1. rhombohedral CuAu₃S₂ (R3̄m, No. 166): DD-r2SCANH with spin-orbit coupling computed band gap 2.6 eV
2. hexagonal TlLuSe₂ (P6₃/mmc, No. 194): DFT-HSE06 computed band gap 1.3 eV
3. tetragonal Na₂BeSnS₄ (I4̄, No. 82): r2SCAN+rVV10 computed band gap 2.9 eV
4. tetragonal tellurium dioxide (P4₁2₁2, No. 92): DD-r2SCANH with spin-orbit coupling computed band gap 5.2 eV; vs experiment: TeO2 (amorphous): optical gap = 3.79 eV (bulk glass)
5. rocksalt rubidium hydride: DFT-PBE computed band gap 2.9 eV; vs experiment: band gap = 4.91 eV (powder, optical transmission)
6. Hg5Al2I2Br6 (P-1): r2SCAN+D4 computed band gap 1.2 eV
7. trigonal Ca₂H₃Br (P3̄m1, No. 164): r2SCANh computed band gap 2.7 eV
8. trigonal yttrium titanium tantalate (P3̄1c, No. 163): DFT-HSE06 computed band gap 5.2 eV
9. monoclinic K₂CoPdF₆ (P2₁/m, No. 11): DFT-PBE computed band gap 0.1 eV
10. hexagonal ThOs₃Si₂ (P6/mmm, No. 191): DFT-r2SCAN computed band gap 0.0 eV
11. monoclinic strontium mononitride (C2/m, No. 12): DFT-HSE06 computed band gap 1.0 eV
12. Ra3Pr4O9 (R3): DFT-HSE06 (remark: 4f levels left out) computed band gap 4.2 eV